Calculated properties

Calculations on Sr3Al in P4/mmm with r2SCAN meta-GGA (remark: metallic, and in good metals electrons carry most of the heat) yield an electronic part of the thermal conductivity at 300 K derived from the electrical resistivity via the W–F law of 23 W/m·K, a B/G of 1.53, a longitudinal speed of sound of 3.47 km s⁻¹, a v<sub>t</sub> of 2.05 km s⁻¹, a Debye-averaged speed of sound of 2.27 km s⁻¹, a T<sub>D</sub> of 193 K and a minimum lattice contribution to the thermal conductivity of 0.34 W/m·K. With r2SCAN meta-GGA, we obtain for MgPdPtSn in F-43m, cubic (remark: metallic, and in good metals electrons carry most of the heat) an electronic part of the thermal conductivity at 300 K derived from the electrical resistivity via the W–F law of 46 W/m·K, a B/G of 3.80, a longitudinal speed of sound of 4.14 km s⁻¹, a v<sub>t</sub> of 1.83 km s⁻¹, a Debye-averaged speed of sound of 2.06 km s⁻¹, a T<sub>D</sub> of 240 K and a minimum lattice contribution to the thermal conductivity of 0.66 W/m·K. With r2SCAN meta-GGA, we obtain for LaRhGe<sub>3</sub> in I4mm, tetragonal (remark: metallic, and in good metals electrons carry most of the heat) an electronic part of the thermal conductivity at 300 K derived from the electrical resistivity via the W–F law of 29 W/m·K, a B/G of 2.06, a longitudinal speed of sound of 4.75 km s⁻¹, a v<sub>t</sub> of 2.58 km s⁻¹, a Debye-averaged speed of sound of 2.88 km s⁻¹, a T<sub>D</sub> of 316 K and a minimum lattice contribution to the thermal conductivity of 0.75 W/m·K. In experiments on LaRhGe3 (I4mm), the Debye temperature is 296 K (tetragonal BaNiSn3-type, calorimetric, heat capacity). Calculations on ordered W<sub>0.25</sub>Mo<sub>0.75</sub> in R-3m, rhombohedral with r2SCAN meta-GGA (remark: metallic, and in good metals electrons carry most of the heat) yield an electronic part of the thermal conductivity at 300 K derived from the electrical resistivity via the W–F law of 130 W/m·K, a B/G of 2.11, a longitudinal speed of sound of 6.11 km s⁻¹, a v<sub>t</sub> of 3.29 km s⁻¹, a Debye-averaged speed of sound of 3.68 km s⁻¹, a T<sub>D</sub> of 437 K and a minimum lattice contribution to the thermal conductivity of 1.1 W/m·K. With r2SCAN meta-GGA, we obtain for Zr<sub>2</sub>RuSi<sub>2</sub> in P4/mbm, tetragonal (remark: metallic, and in good metals electrons carry most of the heat) an electronic part of the thermal conductivity at 300 K derived from the electrical resistivity via the W–F law of 14 W/m·K, a B/G of 1.96, a longitudinal speed of sound of 6.64 km s⁻¹, a v<sub>t</sub> of 3.66 km s⁻¹, a Debye-averaged speed of sound of 4.08 km s⁻¹, a T<sub>D</sub> of 475 K and a minimum lattice contribution to the thermal conductivity of 1.2 W/m·K. Calculations on CaCo<sub>2</sub>Si<sub>2</sub> in I4/mmm, tetragonal with r2SCAN meta-GGA (remark: metallic, and in good metals electrons carry most of the heat) yield an electronic part of the thermal conductivity at 300 K derived from the electrical resistivity via the W–F law of 63 W/m·K, a B/G of 1.32, a longitudinal speed of sound of 7.06 km s⁻¹, a v<sub>t</sub> of 4.33 km s⁻¹, a Debye-averaged speed of sound of 4.78 km s⁻¹, a T<sub>D</sub> of 580 K and a minimum lattice contribution to the thermal conductivity of 1.5 W/m·K. With r2SCAN meta-GGA, we obtain for ScRuSi in P-62m, hexagonal (remark: metallic, and in good metals electrons carry most of the heat) an electronic part of the thermal conductivity at 300 K derived from the electrical resistivity via the W–F law of 8.3 W/m·K, a B/G of 1.56, a longitudinal speed of sound of 7.08 km s⁻¹, a v<sub>t</sub> of 4.16 km s⁻¹, a Debye-averaged speed of sound of 4.61 km s⁻¹, a T<sub>D</sub> of 552 K and a minimum lattice contribution to the thermal conductivity of 1.4 W/m·K. In the lab, ScRuSi (orthorhombic Co2P-type (TiNiSi-type), Pnma) shows a Debye temperature of 388 K (calorimetric, low-temperature specific heat). With r2SCAN meta-GGA, we obtain for rammelsbergite (NiAs<sub>2</sub>) in Pnnm, orthorhombic (remark: metallic, and in good metals electrons carry most of the heat) an electronic part of the thermal conductivity at 300 K derived from the electrical resistivity via the W–F law of 46 W/m·K, a B/G of 1.85, a longitudinal speed of sound of 5.50 km s⁻¹, a v<sub>t</sub> of 3.08 km s⁻¹, a Debye-averaged speed of sound of 3.43 km s⁻¹, a T<sub>D</sub> of 403 K and a minimum lattice contribution to the thermal conductivity of 1.0 W/m·K.